First-principles data

HfTi2ZrSi4 (space group Pmmm), on the lattice of HfTi2VSi4 by PBE -> density of electronic states g(E) within roughly 0.2 eV on either side of the Fermi level 0.517 states/eV per atom
AgCuMg2 (space group P4/mmm, no. 123) by PBE (remark: without LO-TO splitting) -> highest Γ-point phonon frequency 260 cm^-1
Mn3CuZn4 (space group Im-3m), -3% biaxial strain in the (111) plane by PBE -> lattice constant a 5.909 Å, density ρ 7.893 g/cm3, mean nearest-neighbour distance 2.535 Å, minimum first-shell distance around Zn 2.535 Å, d_max from Zn to its first coordination shell 2.627 Å
lead(II) oxide (PbO) (space group P6_3mc, no. 186) by vdW-DF-cx (remark: doubtful: it relaxed to a cell whose proportions differ from the given one's by over 8%) -> relative energy E_rel (reference: Cmce structure) 148.0 meV per atom
SrSnO2 (space group P4mm, no. 99) by LDA -> hole effective mass mh* harmonically averaged over directions 0.673 mₑ
rutile-type silica, at 4 GPa by PET-OMat-S (machine-learned potential) -> volume per atom 7.9 Å³ per atom; vs experimental value: SiO2 (P42/mnm) at ambient pressure: volume 7.75 Å³/atom (diffraction)
cubic sodium tetraselenophosphate by PBEsol -> compression modulus 24 GPa
MoReS2Se2 (space group P3m1, no. 156) by r2SCAN+D3(BJ) -> density of electronic states g(E) within roughly 0.2 eV on either side of the Fermi level 0.596 states/eV per atom
TiNiSi4 (space group R-3m, no. 166), -1% uniaxial strain along [11-20] by PBE -> density of electronic states g(E) within roughly 0.2 eV on either side of the Fermi level 0.341 states/eV per atom
LiYPCl (space group R3m, no. 160), +2.25% biaxial strain in the (0001) plane, other dimensions held by PBE+D3(BJ) -> mean nearest-neighbour distance 2.676 Å, minimum first-shell distance around Li 2.555 Å, d_max from Li to its first coordination shell 2.555 Å
MgCu3O4 (space group P3m1, no. 156) by WC (remark: doubtful: it includes the strain energy of another functional's geometry) -> formation enthalpy -0.96 eV atom⁻¹
TiO2 (space group Pnma), +4.5% biaxial strain in the (010) plane by Buckingham (force field) (remark: doubtful: it relaxed to a cell whose proportions differ from the given one's by over 8%) -> volume per atom 18.4 Å³ per atom; vs experimental value: unstrained TiO2 (P42/mnm): volume 10.40 Å³/atom (diffraction)